First-principles data

Crystal	Space group	Case	Functional	Remark	Result	measured
InGa6P5As2	R3m	-	HSE06	-	theoretical E_gap 1.30 eV	-
RaS2	C2/c	-	r2SCAN+rVV10	doubtful	electron effective mass m* 0.51 m_e	-
Ag2ZnF4	I-4	-	HSE06	-	volume per atom 21.5 Å³/atom	-
TiO2-B	-	+1% axial strain along [010] at fixed cross-section	r²SCAN	without LO-TO splitting	highest phonon wavenumber at q = 0 (without LO–TO splitting) 841 cm-1	TiO2 (C2/m): highest zone-centre phonon = 857 cm⁻¹ (nanostructure, Raman spectroscopy)
Sc3Cu3SiGe2	P-62m	-	r²SCAN	-	volume per atom 15.8 Å³/atom	-
K2HfTeO6	Fm-3m	+2.4% axial strain along [001] at fixed cross-section	r²SCAN	doubtful: two programs disagree under PBEsol	static dielectric constant ε0 18.8	-
MgZn3O4	R-3m	at a pressure of 2 GPa	PET-OMat-S (machine-learned potential)	-	volume per atom 9.9 Å³/atom	-
CdZn4Se4Te	R3m	(11-20) in-plane biaxial strain of -0.8%	r²SCAN	-	theoretical E_gap 0.24 eV	-
Ag2CdZrS4	I-42m	(100) in-plane biaxial strain of -1.5%	mBEEF	-	theoretical minimum direct band gap 1.837 eV	-
AgSnI3	P1	-	SevenNet-l3i5+D3(BJ) (machine-learned potential)	doubtful	lowest zone-centre optic mode frequency (negative when imaginary) 11.34 cm-1	-
Na7TaO6	R3	-	DD-RSH-CAM	-	theoretical minimum direct band gap 6.374 eV	-
CrRu2Zn	Fm-3m	at a pressure of 10 GPa	PBEsol	-	lowest zone-centre optic mode frequency (negative when imaginary) 69.31 cm-1	-